Calculated properties

Calculations on monoclinic ordered Ta5Mo0.5W0.5 (No. 12) with DFT (LDA) (remark: doubtful: it includes the strain energy of another functional's geometry) yield a formation energy referenced to the P2/m phases of Ta5Mo and Ta5W of -0.086 meV per atom. With SevenNet-l3i5 (machine-learned potential), we obtain for Y2CrN (R-3m) (remark: without LO-TO splitting) a maximum zone-center phonon frequency (no LO-TO splitting) of 267 1/cm. With DFT (r2SCAN), we obtain for tetragonal ordered Ba0.25Ca0.75Se (No. 123) a lattice parameter a of 4.371 Å, a unit-cell edge length c of 12.23 Å, a density of 4.077 g/cm^3, a ⟨dNN⟩ of 2.965 Å, a distance from barium to the closest atom in its first coordination shell of 3.091 Å and a maximum distance from Ba to its first-shell neighbors of 3.212 Å. With DFT (PBEsol), we obtain for rhombohedral ScCu2Ga4 (No. 166) (in the ScIr2Ga4 lattice) an electronic DOS in a window of about ±0.2 eV centered on the Fermi energy of 0.346 states/eV per atom. With DFT (LDA), we obtain for tetragonal ordered CdS0.6Te0.4 (No. 119) an enthalpy of formation of -0.50 eV atom⁻¹. Calculations on ZrO (Fm-3m) (on the lattice of ZrC) with DFT (LDA) yield a computed band-gap energy of 0.00 eV. Calculations on cubic ZrCu2In (No. 225) (at p = 2 GPa) with DFT (PBEsol) yield a bulk elastic modulus of 142 GPa. With r²SCAN+rVV10, we obtain for trigonal ZrV2S4Se2 (No. 164) ((0001) in-plane biaxial strain of -2.25%) (remark: without LO-TO splitting) a maximum zone-center phonon frequency (no LO-TO splitting) of 398 1/cm. Calculations on cubic LaSc3S4 (No. 221) with SevenNet-0 (machine-learned potential) yield a polycrystalline shear wave velocity of 2.718 km s⁻¹ and a ΘD (elastic) of 334.7 K. With SevenNet-l3i5 (machine-learned potential), we obtain for monoclinic Li4AgAu3S4 (No. 12) (remark: without LO-TO splitting) a maximum zone-center phonon frequency (no LO-TO splitting) of 374 1/cm. Calculations on B2 rhodium aluminide (No. 221) (uniaxial [110] strain of +2%, laterally clamped) with DFT (PBEsol) yield an electronic DOS in a window of about ±0.2 eV centered on the Fermi energy of 0.321 states/eV per atom, an average electron speed at the Fermi level of 5.115 10⁵ m/s, a total energy per atom referenced to zero strain of 5.680 meV per atom and a uniaxial stress σ (positive in tension) of 6.731 GPa. With RPA@PBEsol, we obtain for tetragonal Ta3Co (No. 123) (remark: doubtful: it includes the strain energy of another functional's geometry) an enthalpy of formation of -0.05 eV atom⁻¹. With DFT (r2SCAN), we obtain for tetragonal BeZn2CdTe4 (No. 111) a cell volume per atom of 28.6 Å3/atom. Calculations on tetragonal AgGa2AsSe2 (No. 119) with PBEsol+D3 (remark: doubtful: it includes the strain energy of another functional's geometry) yield an enthalpy of formation of -0.35 eV atom⁻¹. As measured, FePt (P4/mmm) has a volume of 13.80 Å³/atom (diffraction). With DFT (PBEsol), we obtain for FePt (P4/nmm) a cell volume per atom of 13.4 Å3/atom. Experiment gives Hf2InC (211 MAX phase, P63/mmc) a band gap of 0 eV (a metal, no gap). Calculations on Hf2InC (R3m) with DFT (PBEsol) yield a computed band-gap energy of 0.00 eV.